When ZrTiSe2Te2 (P3m1) (+1% uniaxial strain along [11-20]) is calculated with LDA, the D(E) averaged from about 0.2 eV below to about 0.2 eV above E_F is 0.349 states/eV per atom.
We ran PET-MAD-S 1.6 (machine-learned potential) on PbIr (Cmcm) and found that its highest Γ-point phonon frequency of the simulation cell is 170.0 cm^-1.
We ran r2SCAN on zirconium nitride (ZrN) (P-62m) and found that its volume is 13 A^3/atom. Experimentally, ZrN (Fm-3m) has a volume of 11.99 Å³/atom (diffraction).
We ran HSE06 on ordered IrPTe0.75S0.25 (R3) (under biaxial strain of -3% in the (0001) plane) (remark: without LO-TO splitting) and found that its highest phonon wavenumber at q = 0 (without LO–TO splitting) is 439 cm^-1.
We ran r2SCAN on scandium niobate (ScNbO4) (Cmc21) and found that its lowest optical-branch frequency at the BZ center (negative for an imaginary mode) is 56.62 cm^-1, its direction-averaged optical dielectric constant is 4.779 and its directionally averaged long-wavelength refractive index is 2.186.
When Ni2PtCoGeSi (P4mm) is calculated with mBEEF, the D(E) averaged from about 0.4 eV below to about 0.4 eV above E_F is 0.655 states/eV per atom.
We ran PET-OMat-S (machine-learned potential) on Al2B5N6P (R3m) (+3% biaxial strain parallel to (0001), zero out-of-plane strain) and found that its energy relative to the unstrained structure is 24.50 meV atom⁻¹ and its mean in-plane stress σ_∥ (positive = tensile) is 15.31 GPa.
When ordered K0.5Rb0.5F2 (Cmmm) is calculated with vdW-DF-cx, the volume is 18 A^3/atom.
When In5P4Sb (I-4m2) (-2% biaxial strain in the (001) plane) is calculated with r2SCAN, the volume is 27 A^3/atom.
When CaMg3La2 (P4/mmm) is calculated with r2SCAN, the ρ_ab (phonon-limited, 300 K) is 62.78 μΩ cm, the phonon-limited electrical resistivity ρ_c at room temperature is 56.31 μΩ cm, the electron-phonon mass enhancement parameter λ is 0.355 and the electronic mean free path ℓ at room temperature is 4.583 nm.
When Pt3ZrSi2 (P6/mmm) is calculated with PET-OMat-S (machine-learned potential), the lowest optical-branch frequency at the BZ center (negative for an imaginary mode) is -50.30 cm^-1.
When cristobalite-type aluminium phosphate (I-4) is calculated with HSE06, the volume is 16 A^3/atom. Measurements on AlPO4 (P3221) find a volume of 12.88 Å³/atom (298 K, diffraction).
We ran PET-OMat-S (machine-learned potential) on NaCl-type strontium oxide (under biaxial strain of +0.8% in the (001) plane) and found that its volume is 18 A^3/atom. Measurements on unstrained SrO (Fm-3m) find a volume of 14.99 Å³/atom (diffraction).
When Mg2BrI3 (Pm) (+1.5% uniaxial strain along [010]) is calculated with r2SCAN+rVV10, the volume is 33 A^3/atom.
When SnZn2Te3Se (Cm) is calculated with PBEsol, the Hill shear modulus is 19.25 GPa, the polycrystalline Young's modulus (Hill) is 49.10 GPa, the highest Γ-point phonon frequency of the simulation cell is 205.5 cm^-1, the mixing enthalpy with respect to P-42m Zn2SnSe4 and P-42m Zn2SnTe4 is 10.15 meV atom⁻¹, the polycrystalline Poisson's ratio ν (Hill average) is 0.276 and the polycrystalline P-wave velocity is 3.293 km s⁻¹.
We ran optB88-vdW on RuGe2 (C2/m) and found that its D(E) averaged from about 0.2 eV below to about 0.2 eV above E_F is 0.245 states/eV per atom.
When TiCa2GeO6 (Fm-3m) is calculated with PBEsol (remark: doubtful), the ε(0) is 225.
We ran TM on Sn6AuNi5 (R-3) and found that its D(E) averaged from about 0.4 eV below to about 0.4 eV above E_F is 0.467 states/eV per atom.
We ran PBEsol on VTiZr4N6 (P3m1) and found that its lowest optical-branch frequency at the BZ center (negative for an imaginary mode) is 100.7 cm^-1.
We ran r2SCAN on ScInAl2N4 (P-4m2) (at 10 GPa) and found that its (V − V_0)/V_0 is -5.061 %.
When ordered SrSn2Te2.5S0.5 (C2/m) is calculated with mBEEF, the ΔH_f is -0.8 eV per atom.
When ScPd5Sb (P4/mmm) is calculated with HSE12s+SOC, the volume is 17 A^3/atom.
When Cu2RhTi (P4/mmm) is calculated with PBEsol (remark: without LO-TO splitting), the highest phonon wavenumber at q = 0 (without LO–TO splitting) is 260 cm^-1.
When K3Lu3SeS5 (P31m) is calculated with PBEsol, the ΔH_f is -1.8 eV per atom.